Formula  Space group  Case  Functional  Remark  Result  measured
BiGaTeO6  #149  -  r2SCAN, of the electrons alone, at long wavelengths  -  linear birefringence 0.014; refractive index n 2.154  -
Bi8Te9  #166  -  r2SCAN+rVV10  -  density ρ 7.88 g/cm^3; ΔE vs. competing phases 1 meV atom⁻¹; cohesive energy per atom 2.76 eV atom⁻¹; N(EF) 0.01 per eV per atom  -
Nb2SnB  #194  (0001) surface plane  RPA, on RPBE's structures  -  CO adsorption energy E_ads calculated within the random-phase approximation (RPA) -2.30 eV  -
Gd5Y3O12  #24  -  r2SCAN meta-GGA  -  bulk modulus 144 GPa  -
N2S3O  #9  (021) surface plane  r2SCAN+rVV10  -  surface energy σ 0.2 J/m2  -
InGa3N4  #8  -  r2SCAN meta-GGA  -  ε_elec from r2SCAN 6.02  -
BaPo  Fm-3m  -  the study of doping limits (r2SCAN+rVV10, against HSE06's band edges)  -  depth of the n-type pinning level below the bottom of the conduction band -1.34 eV; p-type doping limit above the VBM -0.43 eV  -
Hf4C3As  #194  (10-12) surface plane  r2SCAN meta-GGA  -  surface energy σ 2.3 J/m2  -
SmInS3  #62  -  HSE06 hybrid DFT  4f moments left out  total magnetic moment per atom 0.0 Bohr magnetons per atom  -
A15 Nb3Te  -  -  r2SCAN meta-GGA  -  Wulff shape elongation 1; degree of flatness of the equilibrium particle shape 1; surface energy weighted by Wulff facet area fractions 1.644 J/m2; nanoparticle formation energy (size 5 nm) 0.007 eV atom⁻¹; degree of sphericity of the equilibrium crystal habit 0.95  -
Zn18IrW17N36  P1  -  r2SCAN meta-GGA  -  calculated bandgap 0.0 eV  -
MgIn2Se2S2  #166  -  HSE06+D3  -  total magnetic moment per atom 0.0 Bohr magnetons per atom  -
RaGe4O9  #150  -  r2SCAN meta-GGA  -  density ρ 5.76 g/cm^3; ΔE vs. competing phases -42 meV atom⁻¹; cohesive energy per atom 5.12 eV atom⁻¹  -
Mg3ZnSe4  #215  Ca_Se defect  the study of a defect in DD-RSH-CAM (with r2SCAN+rVV10's lattice and size correction)  -  donor ionisation energy EC − ED calculated with DD-RSH-CAM 1.02 eV; DD-RSH-CAM acceptor transition level of the defect relative to the valence band maximum 3.63 eV; depth of the deepest CTL from the closest band edge (DD-RSH-CAM functional) 1.28 eV  -
RbSbS2  #2  -  HSE06 hybrid DFT  -  calculated bandgap 2.7 eV  -
NaCl-type barium selenide  -  -  r2SCAN+rVV10  -  average volume per atom 36 A^3/atom  volume 35.94 Å³/atom (diffraction)
CeIrGa  #62  -  r2SCAN meta-GGA  -  density ρ 11.42 g/cm^3; ΔE vs. competing phases -71 meV atom⁻¹; cohesive energy per atom 5.54 eV atom⁻¹; N(EF) 1.00 per eV per atom  -
CuRuO4  #65  -  r2SCAN+rVV10  -  heat of formation -0.9 eV atom⁻¹  -
Mg32C15P  Im-3m  -  r2SCANh  -  total magnetic moment per atom 0.0 Bohr magnetons per atom  -
SnBr2F2  #15  -  r2SCAN+rVV10  -  bulk modulus 11 GPa  -
Tl2Ir2O7  Fd-3m  (211) surface  RPBE  -  RPBE ΔE_ads(*Cl) -0.20 eV  -
VCr  Pm-3m  (100) surface, no spin  DFT (PBEsol)  -  surface energy σ 3.6 J/m2  -
DyHfN2  #166  -  r2SCAN meta-GGA  -  heat of formation -2.0 eV atom⁻¹  -
Y8As3S4  #12  -  r2SCAN meta-GGA  -  average volume per atom 24 A^3/atom  -